Compound	Symmetry	Case	expt.	Method	Average volume per atom [Å³ per atom]
Ba2SiSe4	P21/m	-	-	r2SCAN+rVV10	30
NiAs-type titanium monoantimonide	-	-	volume 22.91 Å³/atom (diffraction)	DFT-r2SCAN	22
tetragonal rubidium lithium cadmium telluride (RbLiCdTe₂)	I4̄m2, tetragonal	-	-	r2SCAN+rVV10	32
orthorhombic lanthanum gallium oxide (La₃GaO₆)	Cmc2₁, orthorhombic	-	-	DFT-r2SCAN	16
GaN (gallium mononitride)	-	NM calculation	GaN (P63mc): volume 11.52 Å³/atom (diffraction)	DFT-r2SCAN	11
cubic scandium ruthenium germanide (Sc₄Ru₇Ge₆)	Im3̄m, cubic	-	-	DFT-r2SCAN	16
rhombohedral magnesium titanium carbide (Mg₂Ti₅C₃)	R3̄m, rhombohedral	-	-	DFT-r2SCAN	14
HfPd7As2	I4/mmm	-	-	r2SCAN+rVV10	16
tetragonal intermetallic Zr₄MoZn₃	P4/mmm, tetragonal	-	-	DFT-r2SCAN	19
johannsenite (CaMnSi₂O₆)	-	-	volume 11.65 Å³/atom (diffraction)	DFT-HSE06	12
orthorhombic rubidium potassium sulfide (RbKS)	Pnma, orthorhombic	-	-	r2SCAN+rVV10	32
Fe5Pd7	C2/m	-	-	DFT-r2SCAN	14
orthorhombic POClF₂	Pnma, orthorhombic	-	-	HSE06+D3	18
rhombohedral HgInAsSe	R3m, rhombohedral	-	-	r2SCAN+rVV10	29
rhombohedral dibismuth tritelluride	-	-	volume 33.87 Å³/atom (diffraction)	r2SCAN+rVV10	35
rock-salt YSb	Fm-3m	-	volume 29.28 Å³/atom (diffraction)	DFT-PBEsol	29